Computed values

Formula & Symmetry & Case & experiment & Method & Volume [Å3/atom] \\
\hline
indium telluride (InTe) & P-6m2, hexagonal & - & InTe (Fm-3m): volume = 29.22 Å³/atom (diffraction) & PBE+D3(BJ) & 35.2 \\
rock-salt RbCl & Fm-3m & +1.5% biaxial strain in the (001) plane & unstrained RbCl (Fm-3m): volume = 35.60 Å³/atom (diffraction) & DFT (PBEsol) & 35.9 \\
InSbSe3 & R3m & +0.75% biaxial strain in the (0001) plane & - & PBEsol+D3 & 25.3 \\
WSi3C4 & P3m1, trigonal & +0.75% equibiaxial strain in (0001) & - & SevenNet-0 (machine-learned potential) & 11.1 \\
B2 MgAg & Pm-3m & at 2 GPa & MgAg (Pm-3m) at ambient pressure: volume = 16.85 Å³/atom (diffraction) & vdW-DF-C09 & 17.4 \\
intermetallic Ir2NiCuAl8 & C222, orthorhombic & - & - & DFT (PBEsol) & 14.9 \\
lithium cobalt fluoride (Li3CoF6) & R-3, rhombohedral & - & - & PET-OMat-S (machine-learned potential) & 10.2 \\
ordered Hf0.5Ti0.5TaSi4 & Pm, monoclinic & - & - & r2SCAN meta-GGA & 15.0 \\